Simulation summary

We ran HSE on monoclinic Sn₃In₃Ag₄ (P2/c) (in the unit cell of Ni₄In₃Sn₃) and found that its calculated energy band gap is 0.00 eV.
We ran HSE on monoclinic Ta₃Hf₂V₃C₈ (P2/m) and found that its calculated energy band gap is 0.00 eV.
We ran r²SCAN+D3(BJ) on β-V₂Mg₂O₇ and found that its calculated energy band gap is 3.35 eV.
We ran HSE on monoclinic BiSn₂Pd₈ (C2/m) and found that its calculated energy band gap is 0.00 eV.
Experimentally, WSSe (P3m1) has an optical gap of 1.89 eV (film, 1 layer, 4 K, reflectance contrast and photoluminescence). When hexagonal WSSe (P6̄m2) ((0001) in-plane biaxial strain of -1%) is calculated with GW (G₀W₀@PBE), the calculated energy band gap is 1.41 eV.
When triclinic C₆H₁₆O₄P₂ (P1̄) is calculated with LDA, the calculated energy band gap is 3.38 eV.
We ran HISS on hexagonal CrZr₆Sb₂ (P6̄2m) (uniaxial strain ∥ [11̄00]: -1.5%, transverse dimensions constant) and found that its calculated energy band gap is 0.00 eV.
We ran r²SCAN+D4 on Zn2SSe (Cmc21) and found that its calculated energy band gap is 2.07 eV.
We ran LDA on tetragonal ordered BaZr₀.₇₅Ti₀.₂₅O₃ (P4/mmm) and found that its calculated energy band gap is 1.79 eV.
We ran LDA on trigonal NiTiB (P3̄m1) (in the unit cell of TiAuB) and found that its calculated energy band gap is 0.00 eV.
We ran PBEsol+DMFT on monoclinic PdMnSeS₃ (Cm) (+0.8% axial strain in the [010] direction) and found that its calculated energy band gap is 0.00 eV.
When monoclinic W₇Ta (C2/m) (-0.8% axial strain in the [100] direction) is calculated with HSE, the calculated energy band gap is 0.00 eV.
As measured, Xe (solid, Fm-3m) at ambient pressure has a band gap of 9.33 eV. We ran r²SCAN+rVV10 on hexagonal Xe (P6₃/mmc) (at a pressure of 4 GPa) and found that its calculated energy band gap is 7.18 eV.
When ZrFeBC (P4/nmm) is calculated with PBEsol+DMFT (remark: not the ground state), the calculated energy band gap is 0.00 eV.
We ran GGA-PBEsol on Pb2CdSnS4 (R-3m) and found that its calculated energy band gap is 0.24 eV.
We ran r²SCAN on tetragonal Mn₂LaSiGeC (P4mm) and found that its calculated energy band gap is 0.00 eV.